First-principles data

3R-silver chromite
functional: DFT-PBEsol
remark: not the ground state; doubtful: it includes the strain energy of another functional's geometry
heat of formation: -1.42 eV/atom

diamond cubic Si [Fd-3m]
functional: LAK
average volume per atom: 20.4 Å³ per atom
experiment: volume = 20.02 Å³/atom (300 K, diffraction)

Ru2PtNi [P3m1, no. 156]
functional: DFT-PBE
heat of formation: 0.03 eV/atom

Zr2TaN3 [P-3m1, no. 164]
functional: WC
average volume per atom: 11.4 Å³ per atom

trirutile-type magnesium tantalate
functional: PET-OMat-S (machine-learned potential)
average volume per atom: 11.7 Å³ per atom
experiment: volume = 11.38 Å³/atom (diffraction)

InGaAlSb3 [P3m1, no. 156], uniaxial strain ε = +2.4% along [11-20]
functional: DFT-PBE
strain energy per atom: 3.375 meV per atom
axial stress under uniaxial loading (tensile positive): 1.422 GPa

LuTe3, sheet
functional: DFT (r2SCAN)
remark: doubtful
workfunction: 5.35 eV

Ag2MgHgAs2S6 [P1], +1.5% uniaxial strain along [100], other dimensions held
functional: DFT-PBEsol
theoretical band gap: 1.27 eV

ordered PbS0.5Se0.5 [P4/mmm, no. 123], uniaxial strain ε = +3% along [001]
functional: BLYP
strain energy per atom: 7.018 meV per atom
axial stress under uniaxial loading (tensile positive): 2.341 GPa

KNa2CuO2 [I4mm, no. 107]
functional: MACE-MPA-0 (machine-learned potential)
bulk modulus B: 38 GPa

Cs2Sr2Cl3Br3 [P-4m2]
functional: MACE-MPA-0 (machine-learned potential)
c44: 5.09 GPa
Voigt-Reuss-Hill Poisson ratio ν_VRH: 0.297
v_L (polycrystal): 3.118 km s⁻¹
polycrystalline shear wave velocity: 1.674 km s⁻¹
Debye temperature Θ_D from the average sound velocity: 162.1 K

cadmoselite (cadmium selenide), uniaxial strain ε = +1% along [0001]
functional: PBEsol0
theoretical minimum vertical band gap: 1.889 eV
experiment: unstrained CdSe (P63mc): band gap = 1.7 eV (300 K)